Computed values

| formula | space group | system | functional | remark | result | experiment |
|---|---|---|---|---|---|---|
| rhombohedral PbZnSeTe | No. 160 | - | DFT-PBE | - | atomic volume 34.7 Å3/atom | - |
| cubic thoria | No. 225 | - | r2SCAN+D3(BJ)-ATM | - | atomic volume 14.6 Å3/atom | volume = 14.63 Å³/atom (diffraction) |
| Ag2HOI | Pnma | - | DFT-r2SCAN | without LO-TO splitting | highest optical phonon frequency at Γ 3746 cm-1 | - |
| rhombohedral bismuth scandate | No. 161 | -1.5% biaxial strain in the (0001) plane | DFT-PBEsol | doubtful | hole effective mass m_h* harmonically averaged over directions 1.720 mₑ | - |
| monoclinic hafnium titanium oxide HfTi2O6 | No. 5 | +1.5% shear strain between [010] and [100] | DFT-PBEsol | - | mean nearest-neighbor separation 1.821 Å; shortest O–X distance (X in the first shell) 1.803 Å; first-shell O bond distance (max.) 1.947 Å | - |
| In2TeSe | P63mc | - | rSCAN | - | hole effective mass m_h* harmonically averaged over directions 0.175 mₑ | - |
| Cs2CuSbF6 | P4/mmm | at 10 GPa | PBE+D3(BJ) | - | atomic volume 16.1 Å3/atom | - |
| B2 CoHf | Pm-3m | - | LAK | not the ground state; doubtful | mean density of states in a window of roughly ±0.2 eV centred on E_F 0.305 states/eV per atom; max. atomic spin moment m_s 1.631 μB | - |